cubic Laves phase PrNi2: calculated and measured properties

Lattice constant a
- calculated, DFT-PBEsol: 7.051 Å
- experiment: 7.29 Å (C15 Laves (MgCu2 type))
- experiment: 7.287 Å (C15)
- experiment: 7.285 Å

Volume
- calculated, DFT-r2SCAN: 16.21 Å³/atom
- calculated, DFT-PBE: 16.7 Å³/atom
- experiment: 16.10 Å³/atom (diffraction)
- experiment: 16.01 Å³/atom (diffraction)